Task: estimate the DFT-r2SCAN result for Ag3BiSe4 [Pmn21, orthorhombic].
Answer: N(E) within ~0.4 eV of EF 0.526 states/eV per atom and relative energy E_rel (reference: Pc structure) -19.15 meV atom⁻¹

Q: What does PET-OMAD-S (machine-learned potential) give for Hf5Bi4 [I4/m, tetragonal]?
A: The E_f is -0.23 eV per atom.

Task: estimate the DFT-r2SCAN result for Pt5Co2Sn [I4/mmm, tetragonal].
Answer: N(E) within ~0.2 eV of EF 0.654 states/eV per atom, spin polarisation near the Fermi level -31.25 %, G_VRH 61.40 GPa, E_VRH 167.9 GPa, second-order elastic constant C11 279.0 GPa and second-order elastic constant C12 202.2 GPa

Task: estimate the SevenNet-l3i5 (machine-learned potential) result for Fe8Co4GaGe3 [P-43m].
Answer: average volume per atom 11.7 Å³ per atom

Q: What does DFT-HSE06 give for lithium metavanadate [R-3, rhombohedral]?
A: The computed bandgap is 4.17 eV.
Measurements on LiVO3 (C2/c) find a band gap of 3.1 eV (powder, 295 K, diffuse reflectance).

Task: estimate the optPBE-vdW result for C12H16Cl2AgN4O2 [P-1, triclinic] (remark: doubtful: a missing or small moment may come from starting with too little spin, or none).
Answer: N(E) within ~0.4 eV of EF 0.073 states/eV per atom

Task: estimate the MACE-MPA-0 (machine-learned potential) result for PtCoNi4 [Pmmm, orthorhombic].
Answer: K0 218 GPa

Q: What does DFT-PBEsol give for WPd3 [P4/mmm, tetragonal]?
A: The average volume per atom is 14.7 Å³ per atom.

Q: What does DFT-PBEsol give for Hg2Zn3S4Te [R3m]?
A: The E_f is -0.45 eV per atom.

Q: What does MACE-MPA-0 (machine-learned potential) give for MgLaPtIn3 [Pmma, orthorhombic] (-1.5% equibiaxial strain in (001))?
A: The average volume per atom is 23.4 Å³ per atom.

Task: estimate the AM05 result for Rb2LiNiF6 [Fm-3m, cubic] (alternating spin-up and spin-down (111) planes).
Answer: magnetic moment per atom 0.00 μB/atom

Task: estimate the DFT-r2SCAN result for ordered BaAu3Si0.5Ge0.5 [P4mm, tetragonal] (pressurized to 2 GPa).
Answer: ΔV/V0 -2.736 %

Q: What does r2SCAN+D3(BJ) give for C12H4F4Cl2O2 [P-1, triclinic] (pressurized to 3 GPa)?
A: The a is 5.232 angstrom, the lattice constant b is 5.293 angstrom, the cell length c is 9.364 angstrom, the mass per unit volume is 2.143 g/cm3, the mean distance to the closest neighbouring atom is 1.265 angstrom and the distance from carbon to the closest atom in its first coordination shell is 1.079 angstrom.

Q: What does SevenNet-l3i5 (machine-learned potential) give for Nb5Fe [C2/m, monoclinic]?
A: The K0 is 178 GPa.

Q: What does MACE-MPA-0 (machine-learned potential) give for Sr4CuAuSb2 [P4/mmm, tetragonal]?
A: The E_f is -0.74 eV per atom.

Q: What does DFT-HSE06 give for Pt2Ni2AgRu3 [I4mm, tetragonal]?
A: The E_f is 0.34 eV per atom.

Task: estimate the DFT-r2SCAN result for Co2Al2Si [P-3m1].
Answer: computed bandgap 0.00 eV

Task: estimate the DFT (LDA) result for RhCuAl2 [P4/mmm, tetragonal].
Answer: E_f -0.67 eV per atom

Task: estimate the DFT-PBEsol result for MgCdPbHgSe4 [I-4, tetragonal] (pressurized to 6 GPa).
Answer: average volume per atom 27.2 Å³ per atom

Task: estimate the DFT-HSE06 result for Sr4CaZn [P4/mmm, tetragonal] (-1.2% equibiaxial strain in (001)).
Answer: average volume per atom 45.0 Å³ per atom

Q: What does GFN1-xTB (tight binding) give for Nb6Cr [C2/m]?
A: The average volume per atom is 17.5 Å³ per atom.

Q: What does DFT-PBEsol give for Ni7Ge [P-6m2, hexagonal]?
A: The a is 4.939 angstrom, the cell length c is 4.044 angstrom, the mass per unit volume is 9.399 g/cm3, the mean distance to the closest neighbouring atom is 2.449 angstrom, the distance from germanium to the closest atom in its first coordination shell is 2.469 angstrom and the d_max from Ge to its first coordination shell is 2.486 angstrom.

Task: estimate the DFT-PBEsol result for Be4CdTe5 [P3m1, trigonal].
Answer: direction-averaged hole mass mh (harmonic mean) 0.417 mₑ

Q: What does DFT-r2SCAN give for ordered SrZn1.5Cd2.5 [P-4m2, tetragonal]?
A: The N(E) within ~0.2 eV of EF is 0.515 states/eV per atom.